DFT results

When unstrained LaAlO3 (R-3c) is measured, the band gap is 5.6 eV (single crystal, optical measurement). cubic LaAlO3 in Pm-3m (+3% uniaxial strain along [110]) was studied in HSE06@PBE, where its computed Eg (direct) equals 4.975 eV.